DFT results

With GW (G0W0@r²SCAN), we obtain for chalcopyrite ZnSiP2 [I-42d] a computed band gap of 2.12 eV. Experiment gives it a band gap of 2.1 eV (chalcopyrite, earlier experiments on single crystals). Calculations on monoclinic HfThTe$_5$ [P2$_1$/m] with HSE06 yield a computed band gap of 0.95 eV. Calculations on cubic Ni$_3$Th$_3$P$_4$ [I$\bar{4}$3d] with HSE06 yield a computed band gap of 1.51 eV. Calculations on cubic TiCu$_4$S$_4$ [P$\bar{4}$3m] with DD-r²SCANH with spin-orbit coupling yield a computed band gap of 2.32 eV. Calculations on paraelectric antimony sulfoiodide with optB86b-vdW yield a computed band gap of 1.52 eV. Experiment gives it a band gap of 1.89 eV (paraelectric orthorhombic Pnma, single crystal, 300 K, optical absorption spectroscopy). Calculations on monoclinic NbMnBr$_6$ [C2] with r²SCAN+U+rVV10 yield a computed band gap of 0.50 eV. With r²SCAN+rVV10, we obtain for monoclinic Co$_2$CO$_3$Br$_2$ [C2] a computed band gap of 1.70 eV. Calculations on tetragonal CrAg$_3$O$_4$Cl [P4/nmm] with HSE06 yield a computed band gap of 2.16 eV. With HSE06, we obtain for rhombohedral sodium trichloride [R$\bar{3}$m] a computed band gap of 3.46 eV. Calculations on LiVO2 [P63mc] with r²SCAN+U yield a computed band gap of 1.20 eV. With r²SCAN+rVV10, we obtain for tetragonal rubidium tetrabromopalladate [P4/mmm] a computed band gap of 1.50 eV. Calculations on Ru2SiSe4 [Fd-3m] with HSE06 yield a computed band gap of 0.00 eV.